[DFT-PBEsol] titanite-type CaGe2O5 (space group C2/c): volume = 11.4 A^3/atom; vs experiment: CaGe2O5 (P1): volume = 11.28 Å³/atom (diffraction)
[optB88-vdW] Y2AlN3 (space group Immm): volume = 13.0 A^3/atom
[r2SCAN+D3(BJ)] monoclinic SbN2S2 (space group C2/m): volume = 22.8 A^3/atom
[DFT-r2SCAN] rhombohedral ordered Sc0.5Al0.5N (space group R-3m), 8 GPa: volume = 9.5 A^3/atom
[MS-B86bl] η-Mn3N2: volume = 10.2 A^3/atom
[DFT-HSE06] Ag2ZnSiS4 (space group I-4): volume = 21.1 A^3/atom
[DFT-PBEsol] trigonal Co2Al2Si (space group P-3m1): volume = 12.6 A^3/atom
[PET-OMat-S (machine-learned potential)] trigonal Cd2HgS2Te (space group P3m1): volume = 29.6 A^3/atom
[DFT-r2SCAN] cubic Ba4N3F (space group Pm-3m): volume = 22.4 A^3/atom
[r2SCAN+D3(BJ)] orthorhombic Pt2Pd2Cd (space group Immm): volume = 15.5 A^3/atom
[SCC-DFTB (tight binding)] cubic Ag (space group Fm-3m), uniaxial [110] strain of +1%: volume = 19.3 A^3/atom; vs experiment: unstrained Ag (Fm-3m): volume = 16.87 Å³/atom (diffraction)
[r2SCANh] rhombohedral Hg2Zn3Se4Te (space group R3m): volume = 26.4 A^3/atom